Computed values

crystal	symmetry	system	measured	functional	remark	result
Al2AsSb	P-4m2	-	-	LDA	without LO-TO splitting	top optical phonon 366 cm⁻¹
PtSbSe3	C2/m	-	-	rev-vdW-DF2	-	density of states within about 0.2 eV of the Fermi level 0.432 states/eV per atom
Ta2Nb3C5	Amm2	-	-	PBE	-	volume 11.6 Å³ per atom
AgAu3Pd4	C2/m, #12	ε_biax = +1.5% in the (100) plane	-	PBE	-	volume 16.7 Å³ per atom
Al4GaIn2Sb7	Imm2, #44	-	-	PET-OMAD-S (machine-learned potential)	-	volume 30.5 Å³ per atom
tantalum mononitride	P63/mmc, #194	-	volume = 9.89 Å³/atom (diffraction)	PBEsol	-	volume 10.6 Å³ per atom
scandium(III) oxide	R3m, #160	+1% strain applied along the [1-100] axis	unstrained Sc2O3 (Ia-3): volume = 11.89 Å³/atom (296 K, diffraction)	PET-OMat-S+D3(BJ) (machine-learned potential)	-	volume 12.3 Å³ per atom
LiInNCl	R3m	-	-	PET-OMat-S+D3(BJ) (machine-learned potential)	-	lowest optical phonon at the zone centre (negative if imaginary) 38.53 cm⁻¹
NbTaO5	P2/m, #10	-2.25% strain applied along the [010] axis	-	PBEsol	-	energy relative to the unstrained cell 4.129 meV/atom; uniaxial stress, positive in tension -2.931 GPa
MoReO6	P4/mnc, #128	-	-	LDA	-	density 5.992 g/cm³; mean distance to the nearest neighbour 1.859 Å; lattice constant a 5.291 Å; lattice constant c 7.488 Å
In4AlP5	Imm2	-	-	GLLB-SC	-	mean electron mass 0.11 electron masses
HfZr2Ti2N5	R3m	+0.8% biaxial strain in the (0001) plane	-	PBEsol	-	density of states within about 0.2 eV of the Fermi level 0.362 states/eV per atom; energy relative to the unstrained cell 2.080 meV/atom; mean in-plane stress, positive in tension 3.826 GPa
VTiHfN3	C2/m, #12	-	-	PBE	-	theoretical band gap 0.00 eV
ordered Ba0.5Sr0.5TiO3	R3m, #160	ε_biax = -2% in the (0001) plane	-	PBE	-	volume 12.5 Å³ per atom
SnInAg6	Pmm2, #25	-	-	revPBE	doubtful	density of states within about 0.2 eV of the Fermi level 0.334 states/eV per atom
Al2Ga	P-3m1, #164	+3% [0001] uniaxial strain, lateral dimensions fixed	-	PBE	-	lowest optical phonon at the zone centre (negative if imaginary) 53.72 cm⁻¹
Sr2AsH	P4/mmm	-	-	PBE	-	volume 26.7 Å³ per atom
CrZrN2	P-3m1, #164	-	-	HSE06	not the ground state	net moment 0.65 μB per atom
Mn11W6B5	C2/m, #12	-	-	PBE	-	largest spin moment on one atom 2.090 μB
Li2MgPb	Fm-3m	on the lattice of Li2CdPb	-	WC	-	density of states within about 0.2 eV of the Fermi level 0.269 states/eV per atom; mean Fermi velocity 8.335 10⁵ m/s
Co2PBr	P-6m2	-1.5% biaxial strain in the (0001) plane	-	PBE	-	lowest optical phonon at the zone centre (negative if imaginary) 28.74 cm⁻¹
RuNi2Co3	P-3m1, #164	-	-	rev-vdW-DF2	-	net moment 0.95 μB per atom
Pb3Pd2	P-3m1, #164	-	-	PBE	-	theoretical band gap 0.00 eV
NbBiBa2O6	Amm2, #38	-	NbBiBa2O6 (double perovskite, R-3): band gap = 2.8 eV (film, 300 K, UV-vis-NIR absorption)	HSE06@PBE	-	theoretical band gap 1.77 eV
ordered In0.5Ga0.5Se0.5Te0.5	R3m, #160	-	-	LDA	-	lowest optical phonon at the zone centre (negative if imaginary) 42.10 cm⁻¹
InAuNi	P63/mmc, #194	-	-	PBE	-	density 11.91 g/cm³; mean distance to the nearest neighbour 2.710 Å; lattice constant a 4.601 Å; lattice constant c 5.631 Å; mean distance from the Au site to its 11 nearest neighbours 2.876 Å
AlB3As4	P-43m	-1.5% biaxial strain in the (001) plane	-	PBEsol	-	theoretical smallest direct gap 0.684 eV
thortveitite-type In2Ge2O7	C2/m	at 10 GPa	In2Ge2O7 (C2/m) at ambient pressure: volume = 12.73 Å³/atom (300 K, diffraction)	revPBE+D3(BJ)	-	volume 12.3 Å³ per atom
Sn2W	P6222, #180	-	-	SevenNet-0 (machine-learned potential)	-	volume 20.0 Å³ per atom
ReMo3S5Se3	Cm, #8	ε_biax = +1.2% in the (100) plane	-	PBE+D3(BJ)	-	volume 18.3 Å³ per atom
CoMnSc	Amm2, #38	ε_biax = -1% in the (100) plane	-	MACE-MPA-0 (machine-learned potential)	-	volume 13.7 Å³ per atom
Cu3Se2	P-421m, #113	ε_biax = +1% in the (001) plane	unstrained Cu3Se2 (P-421m): volume = 17.56 Å³/atom (diffraction)	r2SCAN	-	volume 17.5 Å³ per atom